[PBEsol] sapphire (Al2O3), at 5 GPa: static permittivity = 9.7 [expt.: Al2O3 (α, R-3c) at ambient pressure: static permittivity 9.5 (ceramic, approximate)]
[PBEsol] ScAl3N4 (Pm-3m), +3% uniaxial strain along [110]: static permittivity = 43.3 [expt.: Al0.75Sc0.25N (wurtzite, P63mc): static permittivity 12.5 (film, along c, impedance spectroscopy)]